First-principles data

| Compound | Space group | Case | Method | Calculated bandgap energy [eV] | measured |
|---|---|---|---|---|---|
| Li<sub>2</sub>SiO<sub>3</sub> | Cmc2<sub>1</sub> | - | HSE | 7.18 | - |
| NaYBaTe<sub>3</sub> | Cmcm | - | r²SCAN | 1.42 | - |
| CO<sub>2</sub> | R-3m | at 1.5 gigapascals | rVV10 | 6.35 | - |
| Mo2S2SeTe | - | sheet, +0.8% biaxial strain in its plane | GW (G₀W₀@r2SCAN) | 2.16 | - |
| rock-salt CdS | - | at 5 gigapascals | TASK | 1.25 | CdS (P63mc) at ambient pressure: band gap 2.42 eV |
| SnRhTe | P2<sub>1</sub>/c | +3% (010) biaxial strain | r²SCAN | 0.31 | - |
| VTe | Cmcm | +2% biaxial (001) strain at constant perpendicular cell length | HSE12s | 0.66 | - |
| Pd8Li | I4/mmm | on the lattice of Pd8Cu | HSE | 0.00 | - |
| C23H25NO4 | P-1 | - | HISS | 2.84 | - |
| 10H-ZnS | - | under +1.5% shear between [11-20] and [1-100] | MS1 | 2.69 | unstrained ZnS (phase not stated): band gap 3.54 eV (bulk) |
| SnSiS<sub>2</sub>Se<sub>2</sub> | - | two-dimensional structure | GGA-PBEsol | 0.51 | - |
| LaMg<sub>2</sub>Ba | Fm-3m | - | r²SCAN | 0.00 | - |
| PdCo<sub>2</sub>Fe<sub>3</sub> | P-3m1 | - | r²SCAN | 0.00 | - |
| K<sub>3</sub>AsS<sub>4</sub> | I-43m | in the Rb<sub>3</sub>AsS<sub>4</sub> lattice | r2SCAN+D3(BJ)-ATM | 2.53 | - |
| Li2SrNb2O7 | I4/mmm | +1% biaxial strain in the (001) plane, other dimensions held | HSE | 2.98 | - |
| Zn<sub>3</sub>Sb<sub>2</sub> | R-3c | - | HSE | 0.00 | - |